NbSe2F [Amm2, No. 38] by PBEsol => volume 26.6 Å³/atom
Zn2As3I [C2/c] by PBE+D3 => volume 23.7 Å³/atom
ordered HgS0.5Te0.5 [R3m, No. 160] by MACE-MPA-0 (machine-learned potential) => volume 32.2 Å³/atom
Pt5TlAs [P4/mmm, No. 123] by PBE => volume 17.2 Å³/atom
PbNb2O6 [R3, No. 146], +1% isotropic strain within the (0001) plane by PET-OMAD-S (machine-learned potential) => volume 13.8 Å³/atom; vs measured: unstrained PbNb2O6 (R3m): volume = 13.62 Å³/atom (diffraction)
RuCoNiGe6 [Imm2, No. 44] by PET-OMat-S (machine-learned potential) => volume 16.0 Å³/atom
TiSiO4 [P321, No. 150] by r²SCAN => volume 18.5 Å³/atom
MgBe2P2 [P-3m1] by r²SCAN => volume 14.3 Å³/atom
Co3S4 [Fd-3m, No. 227], uniaxially strained by +1.6% along [001] by RPBE => volume 15.0 Å³/atom; vs measured: unstrained Co3S4 (Fd-3m): volume = 14.84 Å³/atom (diffraction)
ordered W0.75Mo0.25S2 [P-6m2, No. 187], -1.5% isotropic strain within the (0001) plane by LDA => volume 16.5 Å³/atom
ordered W0.5Mo0.5 [P2/m, No. 10] by EAM (force field) => volume 15.8 Å³/atom
Pb2ZrSnO6 [P4/mmm, No. 123] by r²SCAN => volume 13.9 Å³/atom
TaNbC2 [P-6m2] by PBE => volume 11.5 Å³/atom
TaRuCoNi [F-43m] by PBE+rVV10L => volume 13.5 Å³/atom
Ga3NPAs [P3m1, No. 156] by PBE => volume 18.8 Å³/atom
FeGe2 [Fmmm, No. 69], -1% isotropic strain within the (001) plane by CHGNet 0.3.0 (machine-learned potential) => volume 14.3 Å³/atom
ZrSiC2 [P3m1, No. 156] by PET-OMAD-S (machine-learned potential) => volume 13.2 Å³/atom
HfMoCN [P-6, No. 174], at a pressure of 8 GPa by PW91 => volume 11.7 Å³/atom
ThPd2Si2 [I4/mmm, No. 139], +1.6% isotropic strain within the (001) plane by r²SCAN => volume 18.1 Å³/atom
YInN2 [R-3m, No. 166] by WC => volume 13.3 Å³/atom
InGaSc2N4 [R3m], -3% biaxial strain in the (0001) plane by PBE => volume 13.7 Å³/atom
AuCuIn [Cmcm, No. 63], -2% isotropic strain within the (001) plane by PET-MAD-S 1.6 (machine-learned potential) => volume 16.8 Å³/atom
HfZrSn2O8 [Pmmm, No. 47] by MACE-MPA-0 (machine-learned potential) => volume 12.8 Å³/atom
SnSi3 [P3m1] by PBEsol => volume 23.3 Å³/atom